First-principles data

formula	space group	system	functional	remark	result	experimental value
carbon dioxide phase I	-	-	r2SCAN+rVV10	-	heat of formation -1.38 eV/atom	-
Zn2GeN2	I41/amd	-	r2SCAN meta-GGA	-	heat of formation 0.01 eV/atom	-
zinc tellurite	R-3	-	r2SCAN+rVV10	-	mass density 5.47 g/cm³; atomisation energy per atom 3.87 eV/atom	ZnTeO3 (Pbca): density 5.31 g/cm³ (experimental, not X-ray density)
ScInSb2	C2221	-	r2SCAN+rVV10	-	heat of formation -0.48 eV/atom	-
Al5N4	I-4m2	-	r2SCAN meta-GGA	-	atomic volume 11.3 Å^3/atom	-
WOsSi3	I4mm	-	r2SCAN meta-GGA	-	mass density 11.48 g/cm³; energy relative to competing phases 215 meV/atom; atomisation energy per atom 6.19 eV/atom; density of states at the Fermi level 0.26 per eV per atom	-
Ba9Nb5Mo7O36	C2	-	DFT (PBEsol)	-	heat of formation -2.67 eV/atom	-
NbCoPd7	Imm2	-	r2SCAN meta-GGA	the magnetic order is undecided	largest site-resolved magnetic moment 2.12 μ_B; μ0M 0.00 T; magnitude of the spin polarization at the Fermi level 0.00 %; ferromagnetic stabilization energy relative to the lowest competing magnetic order -3 meV per magnetic atom	-
B2As	C2/m	-	HSE06 hybrid DFT	-	computed minimum direct band gap 2.34 eV	-
RhNbF8	P21/c	-	r2SCAN+rVV10	-	heat of formation -2.67 eV/atom	-
La2FeGa6	Fm-3m	-	r2SCAN meta-GGA	-	mass density 6.92 g/cm³; energy relative to competing phases 59 meV/atom; atomisation energy per atom 3.84 eV/atom; density of states at the Fermi level 0.32 per eV per atom	-
Y3MgSn2	Pmc2_1	-	r2SCAN meta-GGA	-	heat of formation -0.68 eV/atom	-
ErZrSbO5	Pbcn	-	r2SCAN+rVV10	-	heat of formation -3.15 eV/atom	-
pyrochlore tungsten(VI) oxide	-	-	r2SCAN+U	-	mass density 5.72 g/cm³; energy relative to competing phases 46 meV/atom	WO3 (P21/c): density 7.16 g/cm³ (specific gravity)
HfFeP	Pnma	(013) face, spin-unpolarized	DFT (PBEsol)	-	WF 4.03 eV	-
La2WO5(O2)	P212121	-	r2SCAN+rVV10	-	heat of formation -2.94 eV/atom	-
GdTi4Fe5	P4/mmm	-	r2SCAN meta-GGA	-	heat of formation -0.07 eV/atom	-
InGe2	I4_1/amd	-	r2SCAN meta-GGA	-	total magnetic moment per atom 0.00 μ_B/atom	-
CaMo3N5	Pma2	no spin	r2SCAN meta-GGA	-	mass density 6.19 g/cm³; atomisation energy per atom 5.53 eV/atom; density of states at the Fermi level 0.398 per eV per atom	-
ZnAlPO	P2	-	r2SCAN+rVV10	-	atomic volume 15.0 Å^3/atom	-
SiB5C	C2/m	(100) face	r2SCAN meta-GGA	may be polar	surface energy σ 2.65 J m⁻²	-
Cu2Zn3O4	I-42m	-	r2SCAN meta-GGA	-	mass density 5.88 g/cm³; energy relative to competing phases 151 meV/atom; atomisation energy per atom 3.73 eV/atom	-
Sr3FeSbO7	I4mm	-	r2SCAN+U	-	heat of formation -2.54 eV/atom	-
copper(II) oxide	Pbam	-	r2SCAN+U	-	shear modulus G 29 GPa; Young's modulus of elasticity 83 GPa	CuO (C2/c): shear modulus 47 GPa (polycrystal, measured elastic data extrapolated to full density), Young's modulus 125 GPa (polycrystal, measured elastic data extrapolated to full density)
PtVSbS6	P2/m	-	r2SCAN+rVV10	-	atomic volume 20.5 Å^3/atom	-
NiSnSb2S6	Pmn2_1	-	r2SCAN+rVV10	-	heat of formation -0.40 eV/atom	-
Mg2HfO4	Imma	spin-unpolarized	r2SCAN meta-GGA	-	mass density 5.90 g/cm³; atomisation energy per atom 6.28 eV/atom	-
InSiPS2	P222	-	r2SCAN+rVV10	-	heat of formation -0.57 eV/atom	-
NaPtBi	P6_3/mmc	-	DFT-LDA	-	mass density 11.76 g/cm³; energy relative to competing phases 12 meV/atom; density of states at the Fermi level 0.35 per eV per atom	-
HfZrWAu	P4/nmm	-	r2SCAN meta-GGA	-	mass density 14.17 g/cm³; energy relative to competing phases 122 meV/atom; atomisation energy per atom 6.12 eV/atom; density of states at the Fermi level 0.74 per eV per atom	-
CdBr3Cl2	P-1	-	r2SCAN+rVV10	-	total magnetic moment per atom 0.00 μ_B/atom	-
MnV11N6H2	Pm	-	r2SCAN meta-GGA	-	mass density 6.17 g/cm³; energy relative to competing phases 42 meV/atom; atomisation energy per atom 5.33 eV/atom; density of states at the Fermi level 0.48 per eV per atom	-